DFT results

AcAlTe2 (P21/m, no. 11); PET-OMat-S (machine-learned potential); V/N: 31.6 Å3/atom
Mg2NiSi (P63/mmc, no. 194); r2SCAN meta-GGA; V/N: 15.6 Å3/atom
Cs2NaHgF6 (Fm-3m, no. 225), at a pressure of 4 GPa; DFT-LDA; V/N: 15.7 Å3/atom
ordered Si0.5Ge0.125Sn0.375 (Cmm2, no. 35), +3% (001) biaxial strain; GFN1-xTB (tight binding); V/N: 26.1 Å3/atom
ordered Cs2Te0.5Se0.5S2 (Cm, no. 8); DFT-LDA; V/N: 32.0 Å3/atom
ScInS2 (R-3m, no. 166); TM; V/N: 22.0 Å3/atom
Ca3GaO (Pm-3m, no. 221), +0.8% (001) biaxial strain; HSE06 hybrid DFT (remark: doubtful: the k-mesh, or the interpolation on it, may be too coarse); V/N: 22.3 Å3/atom
Ag2Cu4AsPS8 (Pm, no. 6); r2SCAN meta-GGA; V/N: 19.0 Å3/atom
LaNi2Ga (R-3m, no. 166); r²SCAN-L; V/N: 18.3 Å3/atom
TiCu3Al4 (P4/mmm, no. 123); HSE06 hybrid DFT; V/N: 14.0 Å3/atom
Sr2CaBN3 (P4/mmm); MACE-MPA-0 (machine-learned potential); V/N: 17.0 Å3/atom
NaInGeO4 (I-4, no. 82); HSE06 hybrid DFT; V/N: 16.3 Å3/atom
Ba3Lu2S6 (I4/mmm, no. 139); vdW-DF2; V/N: 31.6 Å3/atom
Au4AgIn (C2/m); GGA-PBEsol; V/N: 17.5 Å3/atom
AlHfTaO6 (P42nm, no. 102); r2SCAN meta-GGA; V/N: 11.0 Å3/atom
In3B3As4Sb2 (P3m1, no. 156); GGA-PBEsol; V/N: 21.9 Å3/atom
hexagonal MoTe2, -1.5% strain applied along the [0001] axis; DFT-LDA; V/N: 23.4 Å3/atom; vs experimental value: unstrained MoTe2 (P63/mmc): volume = 24.96 Å³/atom (diffraction)
TiMoCAs (P-6m2); GGA-PBEsol; V/N: 12.9 Å3/atom
cubic InN, +1.6% (001) biaxial strain; AM05; V/N: 16.1 Å3/atom; vs experimental value: unstrained InN (P63mc): volume = 15.39 Å³/atom (diffraction)
ordered Hg0.25Zn0.75Se0.5Te0.5 (R3m, no. 160), +2% strain applied along the [1-100] axis; r2SCAN meta-GGA; V/N: 27.4 Å3/atom
SnCl4 (I-42m, no. 121); HSE06+D3; V/N: 34.4 Å3/atom
GaB2N2P (I-4m2, no. 119); MS2; V/N: 9.7 Å3/atom
Cr3ReFe2Al2 (Fmmm); r2SCAN meta-GGA; V/N: 11.9 Å3/atom
HgMg4S5 (I-4m2); r2SCAN meta-GGA; V/N: 23.3 Å3/atom